DFT results

Calculations on Ni4GeSi3 (space group R3, rhombohedral) with MACE-MPA-0 (machine-learned potential) yield a lowest zone-center optical phonon frequency (negative if imaginary) of 126.3 cm^-1.

With SevenNet-0+D3(BJ) (machine-learned potential), we obtain for Nb2LiKO6 (space group R3, rhombohedral) a lowest zone-center optical phonon frequency (negative if imaginary) of 73.74 cm^-1.

With DFT (PBEsol), we obtain for rutile (TiO2) (+0.5% isotropic strain within the (001) plane) (remark: doubtful) a lowest zone-center optical phonon frequency (negative if imaginary) of 67.40 cm^-1.

Calculations on In2SeS (space group P-3m1, trigonal) with RPBE+D3 yield a lowest zone-center optical phonon frequency (negative if imaginary) of 22.19 cm^-1.

With SevenNet-0 (machine-learned potential), we obtain for Pb2ZrSnO6 (space group Cm) a lowest zone-center optical phonon frequency (negative if imaginary) of -67.86 cm^-1.

With PET-OMAD-S (machine-learned potential), we obtain for NiZr2 (space group I4/mcm, tetragonal) (pressure: 4 GPa) a lowest zone-center optical phonon frequency (negative if imaginary) of 105.6 cm^-1.

With MACE-MPA-0+D3(BJ) (machine-learned potential), we obtain for SnCSi2O8 (space group P3, trigonal) a lowest zone-center optical phonon frequency (negative if imaginary) of -108.4 cm^-1.

Calculations on InN (-2% isotropic strain within the (10-10) plane) with DFT (PBE) yield a lowest zone-center optical phonon frequency (negative if imaginary) of 81.79 cm^-1.

With SevenNet-0+D3(BJ) (machine-learned potential), we obtain for AgLaSeTe (space group P2_1/c, monoclinic) a lowest zone-center optical phonon frequency (negative if imaginary) of 40.97 cm^-1.

Calculations on PbO (space group Pmn21) (-0.8% biaxial strain in the (010) plane) with rev-vdW-DF2 yield a lowest zone-center optical phonon frequency (negative if imaginary) of 48.16 cm^-1.

Calculations on Cr4ZnSnC2 (space group P-6m2) with SevenNet-l3i5 (machine-learned potential) yield a lowest zone-center optical phonon frequency (negative if imaginary) of 50.96 cm^-1.

With DFT (PBEsol), we obtain for AlGaN2 (space group C2/m, monoclinic) (fixed ScAlN2 cell) a lowest zone-center optical phonon frequency (negative if imaginary) of 120.2 cm^-1, a mean high-frequency relative permittivity of 7.426 and a direction-averaged n(0) of 2.725. Experimentally, Al0.5Ga0.5N (alloy, P63mc) has an electronic permittivity of 4.4 (film, in the basal plane, infrared ellipsometry).

Calculations on NbZrN2 (space group P-6m2, hexagonal) (-1.5% isotropic strain within the (0001) plane) with DFT (PBE) yield a lowest zone-center optical phonon frequency (negative if imaginary) of 163.3 cm^-1.

Calculations on Ga2AlN3 (space group P3m1) with DFT-LDA yield a lowest zone-center optical phonon frequency (negative if imaginary) of 123.2 cm^-1.

Calculations on ZnCdS2 (space group P-4m2, tetragonal) (fixed CdZnSe2 cell) with Stillinger-Weber (force field) yield a lowest zone-center optical phonon frequency (negative if imaginary) of 137.4 cm^-1.

With SevenNet-l3i5 (machine-learned potential), we obtain for wolframite WNiO4 (uniaxial strain ε = +2% along [100]) (remark: not the ground state) a lowest zone-center optical phonon frequency (negative if imaginary) of 93.25 cm^-1.

With DFT (PBE), we obtain for Al2Ti (space group Fm-3m, cubic) a lowest zone-center optical phonon frequency (negative if imaginary) of 233.8 cm^-1.

Calculations on InCl (space group Cmcm, orthorhombic) (uniaxial strain ε = -1.2% along [010]) with DFT (PBEsol) yield a lowest zone-center optical phonon frequency (negative if imaginary) of 25.25 cm^-1.

Calculations on LiBr (space group I4/mmm) with rev-vdW-DF2 yield a lowest zone-center optical phonon frequency (negative if imaginary) of 64.28 cm^-1.

With DFT (PBEsol), we obtain for Cd3HgSe3Te (space group P3m1) a lowest zone-center optical phonon frequency (negative if imaginary) of 20.59 cm^-1.

With DFT-LDA, we obtain for In2PAs (space group P-4m2, tetragonal) a lowest zone-center optical phonon frequency (negative if imaginary) of 59.33 cm^-1.

Calculations on AsTe (space group Fm-3m, cubic) (uniaxial strain ε = +2.4% along [111]) with DFT (PBE) yield a lowest zone-center optical phonon frequency (negative if imaginary) of 132.4 cm^-1.

Calculations on CaH2 (space group Fm-3m) with PET-MAD-S 1.6 (machine-learned potential) yield a lowest zone-center optical phonon frequency (negative if imaginary) of 725.1 cm^-1.

Calculations on SiGe7 (space group Pmm2, orthorhombic) (under +0.75% shear between [100] and [010]) with MACE-MPA-0 (machine-learned potential) yield a lowest zone-center optical phonon frequency (negative if imaginary) of 80.45 cm^-1.

Calculations on fluorite-type MgF2 (ε = -3% along [110], all other strain components zero) with PET-OMAD-S (machine-learned potential) yield a lowest zone-center optical phonon frequency (negative if imaginary) of 253.4 cm^-1.

With PET-MAD-S 1.6 (machine-learned potential), we obtain for Ru3Rh (space group P-6m2) (-1% biaxial strain in the (0001) plane) a lowest zone-center optical phonon frequency (negative if imaginary) of 117.4 cm^-1.

Calculations on Zn5S3Te2 (space group R3m, rhombohedral) with Stillinger-Weber (force field) yield a lowest zone-center optical phonon frequency (negative if imaginary) of 43.91 cm^-1.

With MACE-MPA-0 (machine-learned potential), we obtain for Cd2PI (space group P3m1) (+3% uniaxial strain along [11-20], other dimensions held) a lowest zone-center optical phonon frequency (negative if imaginary) of 30.57 cm^-1.

Calculations on AlGa3In2N6 (space group P3m1, trigonal) with SevenNet-0 (machine-learned potential) yield a lowest zone-center optical phonon frequency (negative if imaginary) of 56.14 cm^-1.

With r2SCAN meta-GGA, we obtain for Pt2Na (space group Fd-3m, cubic) (fixed NaAg2 cell) a lowest zone-center optical phonon frequency (negative if imaginary) of 65.39 cm^-1.

Calculations on Zn3CdSe4 (space group P-43m, cubic) with DFT (PBEsol) yield a lowest zone-center optical phonon frequency (negative if imaginary) of 49.75 cm^-1 and a signed birefringence (n_ε − n_ω) of 0.000.

With PBE+D3(BJ), we obtain for Bi3Te2O (space group P-3m1, trigonal) a lowest zone-center optical phonon frequency (negative if imaginary) of 19.55 cm^-1.